Simulation summary

Q: What does r²SCAN+rVV10 give for PuCl₆ [R3̄, no. 148]?
A: The net magnetic moment is 0.3 μB per atom.

Task: estimate the r2SCAN result for CsFe2As2 [I4/mmm].
Answer: electrons per atom (filled shells, Cs 5p) 6.0, band centre from the valence band top (filled shells, Cs 5p) -9.35 eV, electrons per atom (filled shells, Fe 3d) 6.6, band centre from the valence band top (filled shells, Fe 3d) -3.04 eV, electrons per atom (filled shells, As 4s) 1.7 and band centre from the valence band top (filled shells, As 4s) -10.93 eV

Q: What does r2SCAN give for Nb2MoRu [P4/mmm]?
A: The mean Bader basin volume (Nb) is 14.0 Å³, the mean Bader basin volume (Mo) is 17.5 Å³ and the mean Bader basin volume (Ru) is 19.3 Å³.

Task: estimate the r2SCAN result for HfRh₂Au [P4/mmm, no. 123].
Answer: plasma frequency 4.22 eV, rms Fermi velocity 4.05 ×10⁵ m/s, resistivity times mean free path 12.7 ×10⁻¹⁶ Ω m², lowest plasma frequency 3.88 eV, highest plasma frequency 4.39 eV and resistivity times mean free path along best axis 11.4 ×10⁻¹⁶ Ω m²

Q: What does r²SCAN+U give for NaAgMn₂Cl₆ [R3, no. 146]?
A: The electron density of states mass is 0.30 m_e, the effective density of conduction states at 300 K is 4e+18 per cm³, the distance to the next conduction band of its spin is 0.51 eV, the distance to the conduction bottom of the other spin is 0.03 eV, the hole mass is 5.9 m_e and the hole density of states mass is 4.4 m_e.

Task: estimate the r2SCAN result for Mg₄PdAg₂Au [R3̄m, no. 166].
Answer: interband ε2 (3 eV) 4.8 and interband ε2 (5 eV) 4.0

Task: estimate the r2SCAN result for AgB₃O₅ [Pna2₁, no. 33].
Answer: formation energy -2.2 eV per atom

Task: estimate the r2SCAN result for ScPdAs [P6₃mc, no. 186].
Answer: permittivity at 633 nm (ε1) 15 and permittivity at 633 nm (ε2) 16

Q: What does r2SCAN give for Ti₃TaAl₂C₂ [P3m1, no. 156]?
A: The unscreened plasma energy of free electrons is 3.25 eV, the least unscreened plasma energy over polarisations is 2.14 eV, the lowest plasmon is 17.34 eV, the sunlight absorbed by an opaque piece is 49 %, the daylight through a 10 nm film is 31 % and the width of hyperbolic range is 0.00 eV.

Task: estimate the r²SCAN+U result for TiVO₃ [R3̄, no. 148].
Answer: hole mass (in the ab plane) 5.0 m_e and hole mass (along c) 2.7 m_e

Q: What does r2SCAN give for EuAg4Sb2 [R-3m]?
A: The net magnetic moment is 1.0 μB per atom.
Measurements on it find a saturation moment per atom of 0.9857 μB (trigonal CaCu4P2-type, single crystal, in a saturating field, 2 K, VSM magnetisation).

Task: estimate the r2SCAN result for Ba₂AgAu [Pmc2₁, no. 26].
Answer: width of hyperbolic range 0.00 eV and mean interband ε2 from 800 to 2500 nm 30

Q: What does r²SCAN+U give for CrAm2SbO7 [Imma]?
A: The hole mass (along b) is 1.2 m_e, the hole mass (along c) is 4.7 m_e and the hole mass (along a) is 9.2 m_e.

Q: What does r2SCAN give for SrMn₂AsP [I4mm, no. 107]?
A: The electron mass (in the ab plane) is 1.1 m_e and the electron mass (along c) is 0.57 m_e.

Q: What does r2SCAN give for Ni2IrZn8 [Cmmm]?
A: The colour CIELAB (L*) is 80, the colour CIELAB (a*) is 3, the colour CIELAB (b*) is 9 and the colour CIELAB (C*) is 10.

Q: What does r2SCAN give for WAl₆ [Cmcm, no. 63]?
A: The resistivity times mean free path along worst axis is 27.2 ×10⁻¹⁶ Ω m².

Task: estimate the r²SCAN+rVV10 result for K₃NaPa₂Te₆ [C2/m, no. 12].
Answer: mean Bader charge (K) 0.79 e, mean Bader charge (Na) 0.85 e, mean Bader charge (Pa) 1.94 e and mean Bader charge (Te) -1.19 e

Task: estimate the r2SCAN result for Ti₄CoAu [P4/mmm, no. 123].
Answer: formation energy -0.3 eV per atom

Task: estimate the r²SCAN shifted to the HSE06 gap + spin-orbit coupling result for KTl₃Br₄ [Cmmm, no. 65].
Answer: theoretical onset above band gap 0.08 eV, onset of direct absorption at 10 per μm 3.60 eV, direct absorption at 589 nm 0.00 per μm and efficiency of an ideal solar cell 0.5 μm thick by direct absorption 9.1 %

Task: estimate the r²SCAN+rVV10 shifted to the HSE06 gap result for claudetite (As2O3) [P21/c].
Answer: onset of direct absorption at 1 per μm 5.28 eV, theoretical onset above band gap 0.26 eV, onset of direct absorption at 10 per μm 5.41 eV, direct absorption at 589 nm 0.00 per μm and efficiency of an ideal solar cell 0.5 μm thick by direct absorption 0.0 %

Task: estimate the r2SCAN result for ScFe2RuC [P4/mmm].
Answer: net magnetic moment 0.0 μB per atom

Task: estimate the r2SCAN result for Sr(AsF₆)₂ [I4̄2d, no. 122].
Answer: mean electron effective mass 1.20 electron masses

Q: What does r2SCAN give for LaTaNbRu2 [I-4m2]?
A: The shear modulus is 32.1 GPa, the Young's modulus is 89.5 GPa, the Poisson ratio is 0.39, the density is 9.79 g/cm³, the hydrostatic bulk modulus is 139 GPa and the universal anisotropy index is 1.1.

Q: What does r²SCAN+rVV10 give for SnON [C2/m, no. 12]?
A: The electrons per atom (filled shells, Sn 5s) is 1.6, the band centre from the valence band top (filled shells, Sn 5s) is -4.22 eV, the electrons per atom (filled shells, Sn 5p) is 1.3, the band centre from the valence band top (filled shells, Sn 5p) is -2.79 eV, the electrons per atom (filled shells, O 2p) is 5.0 and the band centre from the valence band top (filled shells, O 2p) is -3.47 eV.